First-principles data

formula, symmetry, case, measured, theory, mean atomic volume [Å³ per atom]
PtPdNiAl intermetallic, "Pmmm, #47", -, -, PET-OMat-S (machine-learned potential), 14
Li₃AgH₄Se₂S₂, "P1, #1", "(1,1) superlattice", -, GGA-PBEsol, 17
YNi₂SiGe, "P4/nmm, #129", "(1,1) superlattice", -, HSE, 15
Y₂PdPb intermetallic, "P2₁/m, #11", -, -, r²SCAN, 26
Ni₂Sn₂Al intermetallic, "P3̄m1, #164", -, -, HSE, 16
barium lutetium oxide (BaLu₂O₂), "I4/mmm, #139", -, -, GGA-PBEsol, 26
chalcopyrite CuInSe₂, "I4̄2d, #122", -, volume = 24.26 Å³/atom (diffraction), GGA-PBEsol, 24
MgSiAsP, I212121, 1 + 1 superlattice, -, r2SCAN+D4, 22
NbCu₂Al intermetallic, "P4/mmm, #123", -, -, GGA-PBEsol, 14
AuCu₃ intermetallic, "I4/mmm, #139", -, AuCu3 (Pm-3m): volume = 13.08 Å³/atom (diffraction), PET-OMat-S (machine-learned potential), 13
magnesium tin selenide (MgSnSe₂), "P4/nmm, #129", "(4,4) superlattice", -, GGA-PBEsol, 24
WRu₂In intermetallic, "Fm3̄m, #225", -, -, HSE12s, 15